compound, symmetry, case, theory, remark, result, observed
Pt5Co2Ge3Si5, No. 160, -, PET-OMat-S (machine-learned potential), without LO-TO splitting, top zone-centre optical mode 372 cm-1, -
C10H8BrN3O2, No. 11, -, r²SCAN+D3(BJ), -, V/N 10.6 Å^3/atom, "volume 11.25 Å³/atom (295 K, diffraction)"
Mo2TiHfSi4, No. 25, at 6 GPa, r²SCAN, -, DOS within ~0.2 eV of E_F 0.402 states/eV per atom, -
C2H6Hg, No. 14, -, SCAN+rVV10, doubtful: it includes the strain energy of another functional's geometry, ΔH_f -0.05 eV/atom, -
C6H4BBrO2, No. 15, -1.5% isotropic strain within the (001) plane, r²SCAN, doubtful, harmonic mean of the directional hole effective masses 3.020 m₀, -
Pt5Cr, No. 65, -, MS-PBEl, doubtful: it includes the strain energy of another functional's geometry, ΔH_f -0.24 eV/atom, -
Au9ZnGa2, P4/mmm, -, PBEsol, -, ΔH_f -0.10 eV/atom, -
AuPd2Pt, No. 123, +1% isotropic strain within the (001) plane, HSE12s+SOC, -, calculated E_g 0.00 eV, -
AlRh2W, No. 123, -2% isotropic strain within the (100) plane, SCAN, -, V/N 13.3 Å^3/atom, -
AlAu3, No. 71, -, mTASK, -, DOS within ~0.2 eV of E_F 0.216 states/eV per atom; Fermi-surface average of v_F 10.46 10⁵ m/s, -
SrBaO4, No. 12, at 12 GPa, LDA, -, harmonic mean of the directional hole effective masses 2.403 m₀, -
Sb2SSe2, No. 12, at 0.5 GPa, r²SCAN+D3(BJ), doubtful, harmonic mean of the directional hole effective masses 0.418 m₀, -
As2SO2, C2, "+4.5% biaxial strain in the (001) plane, other dimensions held", HSE06+D3, -, mean nearest-neighbor separation 1.894 Å; shortest center-to-vertex distance in the O coordination polyhedron 1.796 Å; longest O–neighbour distance in the first coordination sphere 1.807 Å, -
Cd3Mg4Se5Te2, No. 160, -, SevenNet-l3i5 (machine-learned potential), -, ΔH_f -0.79 eV/atom, -
UBC, Cmcm, +1.6% biaxial strain in the (001) plane, r²SCAN, -, a 3.677 Å; lattice constant b 12.10 Å; c lattice constant 3.248 Å; mass density 11.99 g/cm^3; mean nearest-neighbor separation 1.850 Å; shortest center-to-vertex distance in the B coordination polyhedron 1.587 Å, "UBC (Cmcm): a = 3.59, b = 11.978, c = 3.347 Å (X-ray diffraction, on the paper's own axes)"
SnCd2PbTe4, No. 47, -, HSE12s, -, DOS within ~0.2 eV of E_F 0.131 states/eV per atom, -
alpha-V2Mg2O7, -, under uniaxial strain of -2% in the [010] direction, r²SCANh, -, calculated E_g 4.54 eV, -
Sn8PtNi7, No. 164, under uniaxial strain of -1.5% in the [1-100] direction, PBEsol, -, "DOS within ~0.4 eV of E_F 0.456 states/eV per atom; energy difference ΔE with respect to the unstrained lattice 1.332 meV/atom; σ (uniaxial, tension positive) -1.692 GPa", -
ScSrSb, No. 139, -, PBEsol, -, ΔH_f -0.84 eV/atom, -
GaCr, No. 227, in the unit cell of CrAl, HSE06, -, net magnetization 0.00 μB/atom, -
CuGdSTe, No. 166, under uniaxial strain of -1% in the [0001] direction, PBEsol+SOC, -, net magnetization 1.74 μB/atom, -
Pb2GeSe4, No. 11, -, PET-OMAD-S (machine-learned potential), -, softest optical mode frequency at q = 0 (negative if unstable) -53.42 cm-1, -
CuNa2SbS4, No. 38, "+3% (001) biaxial strain, out-of-plane dimension fixed", PBEsol, doubtful, DOS within ~0.2 eV of E_F 0.728 states/eV per atom; energy difference ΔE with respect to the unstrained lattice 9.714 meV/atom, -
C3H6MoN2O6, P21/m, -, r²SCAN+rVV10, -, a 7.301 Å; lattice constant b 6.638 Å; c lattice constant 8.388 Å; mass density 2.336 g/cm^3; mean nearest-neighbor separation 1.219 Å; angle between the a and c axes of the conventional cell 113.6 deg, -
D019 GaFe3, No. 194, -1.5% isotropic strain within the (0001) plane, r²SCAN, -, net magnetization 1.77 μB/atom, -
PbRuLa, No. 129, in the unit cell of LaRuGe, HSE06, -, DOS within ~0.2 eV of E_F 0.754 states/eV per atom, -
In3GaN2Sb2, No. 6, under uniaxial strain of -1.2% in the [001] direction, HSE06, "doubtful: the average over energy may be far from the value at the Fermi level itself, and can even change the other way", DOS within ~0.2 eV of E_F 0.220 states/eV per atom, -
ramsdellite TiO2, No. 62, -1% isotropic strain within the (100) plane, HSE06, -, calculated minimum vertical band gap 4.307 eV; energy difference ΔE with respect to the unstrained lattice 1.800 meV/atom; direction-averaged in-plane stress σ_ip (positive for tension) -2.559 GPa, "unstrained TiO2 (anatase, I41/amd): smallest direct gap 3.5 eV"
Pt7Mn3, No. 12, magnetic ordering: ferromagnetic, PBEsol, -, net magnetization 1.21 μB/atom, -
Zr3AlN, Cmcm, +1% uniaxial strain along [010], HSE06, -, DOS within ~0.2 eV of E_F 0.390 states/eV per atom, -
CaAt2, P-3m1, -, PET-MAD-S 1.6+D3(BJ) (machine-learned potential), -, bulk modulus B 14 GPa, -
PdCu4Ag2In2, C2/m, -, HSE06, doubtful: it relaxed to a cell whose proportions differ from the given one's by over 8%, ΔH_f -0.13 eV/atom, -